Relaxed structures from a DFT study of rutile GeO2 (P42/mnm) with Ta on 4.17% of the Ge sites (1.5×10²¹ cm⁻³); periodic array of neutral dopants, at the undoped r2SCAN lattice

They can include metastable forms, forms that only their symmetry keeps from distorting, and reference structures, such as a clean host or a free molecule. Many lattices were held, and may come from another functional.

A doped cell (23 Ge, 48 O and 1 Ta atoms, net moment 0.9 μB), relaxed in r2SCAN on the undoped crystal's lattice:
72
Lattice="0 8.8233 0 -8.8233 0 0 4.4117 4.4117 8.6103" pbc="T T T"
Ge -4.412 0 0
Ta 0 0 0
O -3.038 1.332 0
O -7.421 1.403 0
O -1.332 3.038 0
O -5.738 3.086 0
Ge -4.412 4.412 0
Ge 0 4.412 0
O -3.086 5.738 0
O -7.492 5.785 0
O -1.403 7.421 0
O -5.785 7.492 0
O -5.264 0.864 1.434
Ge -6.585 2.239 1.45
O -7.959 3.559 1.434
O -3.553 3.553 1.428
O -5.27 5.27 1.428
O -0.864 5.264 1.434
Ge -2.239 6.585 1.45
O -3.559 7.959 1.434
Ge -2.215 2.215 1.451
Ge -6.609 6.609 1.451
O -0.881 0.881 1.555
O -7.942 7.942 1.555
O -5.749 3.074 2.874
O -1.357 3.081 2.88
Ge -4.412 4.412 2.851
Ge 0 4.412 2.875
O -3.074 5.749 2.874
O 1.357 5.742 2.88
O -5.742 7.466 2.88
O -1.361 7.462 2.874
Ge -4.412 8.823 2.875
Ge 0 8.823 2.94
O -3.081 10.181 2.88
O 1.361 10.185 2.874
Ge -2.206 2.206 4.305
Ge 2.206 2.206 4.305
O -3.552 3.552 4.272
O 0.859 3.553 4.305
O -5.271 5.271 4.272
O -0.859 5.271 4.305
Ge -2.206 6.618 4.305
Ge 2.206 6.618 4.305
O -3.553 7.964 4.305
O 0.859 7.964 4.339
O -5.271 9.682 4.305
O -0.859 9.683 4.339
O -5.773 3.05 5.736
O -1.33 3.054 5.73
Ge -4.412 4.412 5.67
Ge 0 4.412 5.736
O -3.05 5.773 5.736
O 1.33 5.769 5.73
O -5.769 7.493 5.73
O -1.338 7.486 5.737
Ge -4.412 8.823 5.736
O -3.054 10.154 5.73
O 1.338 10.161 5.737
Ge 0 8.823 5.759
O 3.53 5.293 7.055
O -3.53 12.354 7.055
O -0.853 5.276 7.176
Ge 2.197 6.626 7.159
Ge -2.173 6.65 7.161
O -3.548 7.971 7.176
O 0.859 7.965 7.182
O -0.859 9.682 7.182
O 3.548 9.676 7.176
Ge -2.197 11.02 7.159
Ge 2.173 10.996 7.161
O 0.853 12.371 7.176
